1. Au2 Ni3 Pd1 Ta2 in #72, Ibam ordering, 25% unlike pairs: HSE06 (remark: doubtful: it includes the strain energy of another functional's geometry) E − E(C222 ordering) -31.11 meV per atom
2. hexagonal delafossite ScCuO<sub>2</sub>: HSE06 length of lattice vector a 3.229 Å, cell length c 11.40 Å, ρ 4.531 g/cm^3, avg. NN distance r<sub>NN</sub> 1.908 Å, minimum first-shell distance around Cu 1.837 Å, maximum distance from Cu to its first-shell neighbors 1.837 Å; vs experiment: a = 3.219, c = 11.404 Å (300 K, diffraction)
3. F1 Se1 Y1 in #12: SevenNet-0+D3(BJ) (machine-learned potential) formation enthalpy -2.86 eV per atom
4. α-KrF<sub>2</sub> in #139, under 2 GPa: SevenNet-l3i5+D3(BJ) (machine-learned potential) (remark: without LO-TO splitting) ω<sub>max</sub>(Γ) 479 cm-1
5. Sr2IrPt3Al4 in P-4m2: HSE06 mean density of states in a window of roughly ±0.2 eV centred on E<sub>F</sub> 0.318 states/eV per atom, polycrystalline shear modulus in the Voigt-Reuss-Hill approximation 43.35 GPa, Young's modulus (Voigt–Reuss–Hill average) 114.8 GPa, elastic tensor component C<sub>11</sub> 163.2 GPa, elastic tensor component C<sub>12</sub> 81.43 GPa, elastic tensor component C<sub>13</sub> 86.14 GPa
6. C5 Cr2 Ta2 Ti1 in #160: rMS-RPBEl (remark: doubtful) formation enthalpy -0.37 eV per atom
7. Au2 In1 Sn1 in #59, P21/m symmetry prior to optimization: r2SCAN mean density of states in a window of roughly ±0.2 eV centred on E<sub>F</sub> 0.307 states/eV per atom, ΔE relative to Pmmn 0.00 meV per atom
8. Li2 O8 Ti3 Zn1 in #198, -0.8% isotropic strain within the (001) plane: r2SCAN volume per atom 10.3 Å^3/atom
9. B2 NiMn in Pm-3m, +1% biaxial strain in the (001) plane, other dimensions held: r2SCAN calculated VBM–CBM gap 0.00 eV; vs experiment: unstrained NiMn (L1_0, P4/mmm): band gap = 0 eV (a metal, no gap)
10. Hg5 S4 Te2 Zn1 in #156: PET-MAD-S 1.6+D3(BJ) (machine-learned potential) formation enthalpy -0.30 eV per atom
11. C1 Pb2 Sn1 in #40, +1% isotropic strain within the (001) plane: r2SCAN volume per atom 26.7 Å^3/atom
12. Ga4 Mn2 Sc1 in #139: HSE06 (remark: doubtful) elastic tensor component C<sub>44</sub> 37.95 GPa, ν<sub>H</sub> 0.241, longitudinal wave velocity of the polycrystalline aggregate 4.562 km s⁻¹, transverse wave speed c<sub>T</sub> in a polycrystalline solid 2.664 km s⁻¹, Debye temperature from elastic constants 343.5 K